DFT results

NiTi in P21/m (under uniaxial strain of -1% in the [100] direction) was studied in LDA, where its mean atomic volume equals 13 A^3/atom. In experiments on unstrained NiTi (P21/m), the volume is 13.70 Å³/atom (diffraction). Within PET-OMAD-S (machine-learned potential), Ba2Nb2O7 in C2/m is found to have a mean atomic volume of 20 A^3/atom. Within GAM, CdAlPSe in R3m is found to have a mean atomic volume of 25 A^3/atom. GaB2P3 in P3m1 (biaxially strained by +1.6% in the (0001) plane) was studied in SCAN, where its mean atomic volume equals 15 A^3/atom. Within PBEsol, ZrAl2Si in I4/mmm is found to have a mean atomic volume of 16 A^3/atom. Within PBEsol, ordered Cd0.8Zn0.2S in I-4m2 is found to have a mean atomic volume of 24 A^3/atom. PbCd3TeSSe2 in Cm was studied in PBEsol, where its mean atomic volume equals 29 A^3/atom. Within PET-OMAD-S (machine-learned potential), Ga5Sn in Cmmm is found to have a mean atomic volume of 19 A^3/atom. Ba2Ca2O2SeTe in P3m1 was studied in SevenNet-0 (machine-learned potential), where its mean atomic volume equals 30 A^3/atom. Ca2SnSe3 in P-3m1 was studied in PBEsol, where its mean atomic volume equals 26 A^3/atom. VFe4 in I4/mmm was studied in TM (remark: doubtful), where its mean atomic volume equals 11 A^3/atom. CaTa2O6 in P4/mmm was studied in SevenNet-l3i5 (machine-learned potential), where its mean atomic volume equals 14 A^3/atom. In experiments on CaTa2O6 (Pnma), the volume is 12.41 Å³/atom (diffraction).